Y3CuSiS7 (P63): calculated and measured properties

### Lattice constant a
| source | value | notes |
|---|---|---|
| r2SCAN | 9.888 Å | calculated |
| expt. | 9.854 Å | single crystal, single-crystal X-ray diffraction |
| expt. | 9.84 Å | hexagonal |

### Lattice constant c
| source | value | notes |
|---|---|---|
| r2SCAN | 5.702 Å | calculated |
| expt. | 5.68 Å | hexagonal |
| expt. | 5.656 Å | hexagonal |

### Density
| source | value | notes |
|---|---|---|
| r2SCAN | 4.01 g/cm³ | calculated |
| HSEsol | 4.16 g/cm³ | calculated |
| HSE06 | 4.04 g/cm³ | calculated |
| r2SCANh | 4.02 g/cm³ | calculated |
| HSE06+D3 | 4.24 g/cm³ | calculated |
| expt. | 4.069 g/cm³ | hexagonal, X-ray density |